C4H8N2NiO6 (P21/c): calculated and measured properties

Volume. Measurements give 10.49 Å³/atom (233 K, diffraction). Calculations give 10.09 Å³/atom with r²SCAN+U+rVV10.